First-principles data

AM05 run on AgAuCuIn [P3m1] (remark: doubtful: it includes the strain energy of another functional's geometry) finished: enthalpy of formation = 0.10 eV/atom
PET-OMat-S+D3(BJ) (machine-learned potential) run on orthorhombic FeB2 (iron boride) [Pnma], -1% isotropic strain within the (010) plane finished: cell volume per atom = 6.9 Å³/atom [expt.: unstrained FeB2 (P6/mmm): volume = 8.12 Å³/atom (diffraction)]
r2SCAN run on monoclinic MgCd4ZnTe6 (magnesium cadmium zinc telluride) [Cm], +1% isotropic strain within the (001) plane finished: orientationally averaged effective hole mass (harmonic average) = 0.258 m₀
PBEsol run on monoclinic KH2PO3S [Cm], +3% isotropic strain within the (100) plane finished: total energy per atom referenced to zero strain = 2.264 meV/atom, average of the two in-plane principal stresses (tension taken as positive) = 0.989 GPa
r2SCAN run on orthorhombic ZrWC2 (zirconium tungsten carbide) [Pmm2], -2% uniaxial strain parallel to [001] finished: density of states within about 0.2 eV of the Fermi energy = 0.675 states/eV per atom, average electron speed at the Fermi level = 3.138 10⁵ m/s, total energy per atom referenced to zero strain = 6.136 meV/atom, axial stress under uniaxial loading (tensile positive) = -8.216 GPa
PBE run on orthorhombic ordered Ta0.5Nb0.5N [Imm2], +1.6% isotropic strain within the (001) plane finished: density of states within about 0.2 eV of the Fermi energy = 0.051 states/eV per atom, total energy per atom referenced to zero strain = 12.47 meV/atom, average of the two in-plane principal stresses (tension taken as positive) = 11.26 GPa
SevenNet-0 (machine-learned potential) run on tetragonal intermetallic NbMo3 [P4/mmm] finished: C44 = 40.57 GPa, polycrystalline Poisson's ratio ν (Hill average) = 0.422, isotropic aggregate VP = 5.500 km s⁻¹, isotropic aggregate VS = 2.015 km s⁻¹, Debye temperature from elastic wave velocities = 267.9 K
optB88-vdW run on Sc2SeTe2, sheet, +2% uniaxial strain in its plane, at right angles to a shortest lattice vector (remark: doubtful) finished: conduction-band effective mass = 0.57 m₀
PET-OMAD-S (machine-learned potential) run on WZ InAs, -4.5% biaxial (0001) strain at constant perpendicular cell length (remark: without LO-TO splitting) finished: top zone-centre optical mode = 238 cm⁻¹ [expt.: InAs (P63mc): highest zone-centre phonon = 217.2 cm⁻¹ (nanostructure, 78 K, Raman scattering)]
PBEsol run on trigonal InGa5SbAs5 [P3m1], -1% isotropic strain within the (0001) plane finished: calculated bandgap energy = 0.00 eV
PBE run on Ti3NbO8 [P2/m], -1.5% biaxial strain in the (100) plane (remark: doubtful) finished: longest O–X distance (X = first-shell neighbor) = 2.034 angstrom
PBEsol run on tetragonal intermetallic RhNiAl2 [P4/mmm], -2.4% isotropic strain within the (001) plane finished: lattice strain perpendicular to the (001) planes = 3.613 %